Calculated properties

HSE06@PBE predicts that ordered AlP₀.₅As₀.₅ (space group P4̄m2) has a computed minimum direct energy gap of 2.146 eV. HSE06@PBE predicts that alpha-Cs₃Sb₂Cl₉ (space group P321) (at 8 gigapascals) has a computed minimum direct energy gap of 2.363 eV. In the lab, Cs3Sb2Cl9 (orthorhombic beta phase, Pnma) at ambient pressure shows an optical gap of 2.98 eV (UV-vis diffuse reflectance). LDA predicts that KCl (space group Fm3̄m) (at 3 gigapascals) has a computed minimum direct energy gap of 5.526 eV. When KCl (Fm-3m) at ambient pressure is measured, the band gap is 8.7 eV. GW (G0W0 from PBEsol) gives α-Li₃N (under uniaxial strain of +1% in the [0001] direction, other dimensions fixed) (remark: doubtful: the differences between the cells may be largely numerical noise or rounding) a computed minimum direct energy gap of 2.013 eV. rSCAN predicts that zinc-blende SiGe (space group F-43m) has a computed minimum direct energy gap of 2.064 eV. PBE+D3(BJ) gives Sn₃S₄Se₂ (space group Cm) a computed minimum direct energy gap of 1.044 eV. PBE predicts that ilmenite-type ZnTiO₃ (space group R3̄) (under uniaxial strain of +2.4% in the [112̄0] direction, other dimensions fixed) has a computed minimum direct energy gap of 3.048 eV. As measured, unstrained ZnTiO3 (R-3) has a band gap of 3.1 eV. HSE06@PBE predicts that Ca₂ZnN₂ (space group I4/mmm) (uniaxial strain ε = +1.2% along [110]) has a computed minimum direct energy gap of 1.962 eV. As measured, unstrained Ca2ZnN2 (crystalline Ca2ZnN2, I4/mmm) has a smallest direct gap of 1.9 eV (powder). HSE06 gives SnSrTi2O6 (space group Amm2) a computed minimum direct energy gap of 2.994 eV. r²SCAN gives ZrO2 (space group P42/nmc) (+0.5% uniaxial strain along [110]) a computed minimum direct energy gap of 4.631 eV. In the lab, ZrO2 (tetragonal, P42/nmc) shows a smallest direct gap of 5.87 eV (film, nanostructure, 5 nm layers in Al2O3 nanolaminate, Al2O3 absorption subtracted, optical transmission and reflection). PBE0@PBE predicts that rock-salt RbBr (space group Fm-3m) (+2% biaxial strain in the (001) plane, other dimensions held) has a computed minimum direct energy gap of 6.139 eV. Measurements on unstrained RbBr (Fm-3m) find a band gap of 7.7 eV (single crystal). r²SCAN gives YLiOTe (space group P3m1) a computed minimum direct energy gap of 0.990 eV.